DFT results

Crystal; Space group; System; lab value; Theory; Remark; Result
tetragonal Al3 Cu6 Nb1 Ti2; No. 123; -1.5% biaxial strain in the (001) plane; -; DFT (PBEsol); -; net spin moment 0.08 μB/atom
γ′-TiCo3; -; -3% biaxial strain in the (110) plane; unstrained TiCo3 (Pm-3m): volume = 11.80 Å³/atom (diffraction); DFT (LDA); -; volume per atom 10.2 Å³ per atom
thiourea (CH4N2S); Pnma; -; -; HSE06+D3; -; calculated minimum direct band gap 4.639 eV
Fe5Pt4Ni; Pmmm; -; -; PBEsol+DMFT; -; "long-time d-shell moment in the paramagnet (maximum over sites) 2.489 Bohr magnetons; highest instantaneous on-site magnetic moment of the d electrons 2.752 Bohr magnetons"
tetragonal Nb3 W2; No. 139; -; -; LDA (VWN); -; calculated E_g 0.00 eV
C14 Laves phase TiCr2; -; -2.25% biaxial strain in the (10-10) plane, other dimensions held; -; DFT (LDA); -; mean density of states in a window of roughly ±0.4 eV centred on E_F 0.745 states/eV per atom
Ti4TaCu5; P4/mmm; -; -; DFT (r2SCAN); doubtful: two programs disagree under PBEsol; extinction coefficient at 589 nm 2.763
γ-MnS; -; at 6 GPa; -; DFT (PBEsol); not the ground state; net spin moment 0.00 μB/atom
tetragonal La1 O4 Sr1 V1; No. 107; -; -; OFR2; -; net spin moment 0.29 μB/atom
orthorhombic Al2 La1 O6 Y1; No. 44; +0.8% uniaxial strain along [100]; -; DFT (PBEsol); -; volume per atom 10.5 Å³ per atom
monoclinic S5 Sn6; No. 12; +1.6% uniaxial strain along [001], other dimensions held; -; MVS; -; mean density of states in a window of roughly ±0.4 eV centred on E_F 0.263 states/eV per atom
trigonal ordered Sn0.5Ge0.5Pb5; No. 156; -; -; DFT (LDA); doubtful: it includes the strain energy of another functional's geometry; formation energy per atom 0.28 eV atom⁻¹